compound, space group, case, functional, remark, ω_max(Γ) [cm-1], experimental value
K2Cd2OSe2, C2/m, (010) in-plane biaxial strain of +1.5%, r2SCAN, without LO-TO splitting, 564, -
Ga2B2N3As, Cm, -, PBEsol, without LO-TO splitting, 921, -
Li2O (lithia), Fm-3m, -, MACE-MPA-0 (machine-learned potential), without LO-TO splitting, 445, "highest zone-centre phonon 520 cm⁻¹ (antifluorite, powder, Raman spectroscopy)"
Ta5V, P4/mmm, under uniaxial strain of -3% in the [110] direction, HSE06, without LO-TO splitting, 225, -
TiIrCoAl, F-43m, under 16 GPa, r2SCAN, without LO-TO splitting, 368, -
Cs2CaCd2Te4, C2/m, -, r2SCAN, without LO-TO splitting, 188, -
NaHgSb, P4/nmm, -, PET-OMat-S (machine-learned potential), without LO-TO splitting, 145, -
CaRuSi2, P4/mmm, -, PET-OMAD-S (machine-learned potential), without LO-TO splitting, 369, -
Cr4Ru, I4/m, -, r2SCAN, without LO-TO splitting, 314, -
Sn2GeS3Se3, P3m1, -, PET-OMat-S+D3(BJ) (machine-learned potential), without LO-TO splitting, 333, -
Au5Ag, P-62m, applied [0001]–[11-20] shear of +1.5%, EAM (force field), without LO-TO splitting, 140, -
Zr3Mo, Immm, -, PBEsol, without LO-TO splitting, 194, -
Au2Cu, I4/mmm, -, EAM (force field), without LO-TO splitting, 177, -
ScGaAl2N4, Cmmm, (100) in-plane biaxial strain of +1%, r2SCAN, without LO-TO splitting, 748, -
TiIrRhIn, I-4m2, "+1% equibiaxial strain in (001), other strain components zero", HSE06, without LO-TO splitting, 236, -
C5H3ClN2O2, P1, under 6 GPa, r²SCAN+D3(BJ), without LO-TO splitting, 3274, -
SrBa3S4, P4/mmm, -, r2SCAN, without LO-TO splitting, 249, -
L10 AuCu, P4/mmm, -, PET-OMat-S (machine-learned potential), without LO-TO splitting, 188, -
Ag2GeS3, Cc, (010) in-plane biaxial strain of +0.5%, PET-OMAD-S (machine-learned potential), without LO-TO splitting, 398, -
CdZn4SSe4, I-4m2, -, r2SCAN, without LO-TO splitting, 296, -
Pb2Zn2S3Te, R3m, -, r2SCAN, without LO-TO splitting, 303, -
Zn2Si, Fm-3m, -, PET-MAD-S 1.6 (machine-learned potential), without LO-TO splitting, 211, -
In5AlAs2Sb4, P3m1, -, r2SCAN, without LO-TO splitting, 343, -
La2InNiB2N2, P-4m2, -, HSE06, without LO-TO splitting, 1090, -